Computed values

| Formula | Space group | Case | Theory | Remark | Result | experimental value |
|---|---|---|---|---|---|---|
| MnVCo$_{6}$In$_{4}$ | C2/m | - | SevenNet-0 (machine-learned potential) | without LO-TO splitting | highest Γ-point phonon frequency 270 cm⁻¹ | - |
| TiCu3 | Pm-3m | - | EAM (force field) | - | bulk modulus B$_{0}$ 74 GPa | - |
| Pd2Ag2Al | I4/mmm | - | HSE06 | - | mean density of states in a window of roughly ±0.2 eV centred on E$_{F}$ 0.214 states/eV per atom; Hill-averaged shear modulus G$_{H}$ 44.63 GPa; polycrystalline Young's modulus (Hill) 119.1 GPa; C$_{11}$ 189.3 GPa; C$_{12}$ 71.48 GPa; C$_{13}$ 102.8 GPa | - |
| GaAl$_{2}$N$_{3}$ | I4/mmm | +1.6% biaxial strain in the (001) plane, other dimensions held | HSE06 | - | computed E$_{g}$ 3.79 eV | GaAl2N3 (alloy, P63mc): band gap = 4.87 eV (film, optical transmittance and reflectance) |
| ordered In$_{0.25}$Ga$_{0.75}$Y | P4/mmm | - | r²SCAN | - | ρ$_{calc}$ 5.951 g/cm³; mean nearest-neighbor separation 3.119 Å; a-axis lattice constant 5.107 Å; lattice parameter c 7.271 Å; average nearest-neighbor distance at the 8-coordinate In site 3.165 Å | - |
| NaRhTe$_{2}$ | R-3m | - | LDA | - | computed direct band gap 0.568 eV | - |
| AlInO6W | No. 163 | +3% isotropic strain within the (0001) plane | LC-ωPBE | doubtful: the run may have ended in a false, metastable or unconverged electronic or spin state | computed direct band gap 10.03 eV | - |
| AuCuIn$_{2}$Te$_{4}$ | I-42m | - | GGA-PBEsol | - | C$_{44}$ 24.75 GPa; isotropic Poisson ratio (VRH) 0.342; polycrystalline longitudinal sound velocity 3.337 km s⁻¹; transverse wave speed c$_{T}$ in a polycrystalline solid 1.635 km s⁻¹; elastic-constant Debye temperature T$_{D}$ 173.9 K | - |
| ZrRuIrAl | F-43m | - | GGA-PBEsol | doubtful: the gap is so narrow that the bands may be crossed or inverted | computed E$_{g}$ 0.09 eV | - |
| VPtAl$_{2}$ | P4/mmm | - | GGA-PBEsol | - | directionally averaged resistivity–mean free path product 11.57 10⁻¹⁶ Ω m²; ab-plane ρ × λ 11.81 10⁻¹⁶ Ω m²; ρλ figure of merit for c-axis transport 11.12 10⁻¹⁶ Ω m²; isotropic Poisson ratio (VRH) 0.298; polycrystalline longitudinal sound velocity 5.710 km s⁻¹; transverse wave speed c$_{T}$ in a polycrystalline solid 3.060 km s⁻¹ | - |
| Y$_{2}$Se$_{3}$ | R-3c | - | MACE-MPA-0+D3(BJ) (machine-learned potential) | - | C$_{44}$ 25.89 GPa; isotropic Poisson ratio (VRH) 0.347; polycrystalline longitudinal sound velocity 4.207 km s⁻¹; transverse wave speed c$_{T}$ in a polycrystalline solid 2.035 km s⁻¹; elastic-constant Debye temperature T$_{D}$ 223.7 K | - |
| B$_{3}$N$_{2}$P | Imm2 | - | SOGGA11 | - | transverse wave speed c$_{T}$ in a polycrystalline solid 8.677 km s⁻¹; elastic-constant Debye temperature T$_{D}$ 1449 K | - |
| GaB$_{2}$P$_{3}$ | P3m1 | at 4 GPa | r²SCAN | - | relative volume variation -2.918 % | - |
| hexagonal La$_{2}$O$_{3}$ | P-3m1 | -3% uniaxial strain along [11-20] | GGA-PBEsol | - | static dielectric constant ε$_{0}$ 26.0 | unstrained La2O3 (P-3m1): static permittivity = 30 (approximate value) |
| HfCuSn | P6$_{3}$mc | -1% uniaxial strain along [1-100] | MACE-MPA-0 (machine-learned potential) | - | V/N 18.6 Å³/atom | - |
| Ca$_{2}$Ta$_{2}$O$_{7}$ | P-1 | - | HSE06 | - | computed E$_{g}$ 5.83 eV | - |